crystal & symmetry & case & observed & method & remark & average electron effective mass [m_e] \\
\hline
CdHgZnS₃ & P3m1 & - & - & DFT-PBEsol & - & 0.07 \\
Cd₂SeS & Pmn2₁ & ε_biax = +1.5% in the (001) plane & - & DFT-PBEsol & - & 0.07 \\
proustite (silver orthothioarsenite) & - & ε_biax = -1.2% in the (0001) plane & - & DFT-PBE & doubtful & 0.48 \\
lead zirconate titanate 50/50 & P4/mmm & - & - & DFT-PBEsol & doubtful & 0.75 \\
InGa₅Te₆ & - & 2D slab, both in-plane lattice constants changed by +1.2% & - & DFT-PBEsol & - & 0.29 \\
InGaP₂ & P3m1 & ε_biax = -0.75% in the (101̄0) plane & InGaP2 (alloy, F-43m): electron mass = 0.092 m_e (film, optically detected cyclotron resonance) & DFT-PBEsol & - & 0.07 \\
AlB₅P₆ & Cm & - & - & AM05 & - & 0.31 \\
TlPbI3 & Pm-3m & - & - & MS2 & - & 0.15 \\
CSiO₄ & P2₁ & - & - & LDA+U & - & 0.59 \\
BaFe₂TiO₆ & R3 & - & - & DFT (r2SCAN) & doubtful & 4.81 \\
CdHgZn₆S₈ & P3m1 & - & - & GLLB-SC & - & 0.24 \\
Mo₄SeTe₇ & P3m1 & - & - & rev-vdW-DF2 & doubtful & 0.56 \\